First-principles data

We ran LDA on Mg8Cu2AlZn (P422, tetragonal) (uniaxially strained by -0.5% along [001]) and found that its density of states within about 0.4 eV of the Fermi level is 0.368 states/eV per atom.
We ran r2SCAN on tetragonal SiS2 (I-42d, tetragonal) and found that its volume is 22.3 Å³/atom. Experimentally, SiS2 (I-42d) has a volume of 21.34 Å³/atom (diffraction).
When Mg3Ir2RhSn3 (P-62m, hexagonal) (keeping the Mg3Ir2RhGa3 lattice) is calculated with r2SCAN, the mean distance to the nearest neighbour is 2.639 Å and the mean distance from the Sn site to its 12 nearest neighbours is 2.823 Å.
We ran PBEsol on Y5B (C2/m, monoclinic) and found that its volume is 27.3 Å³/atom.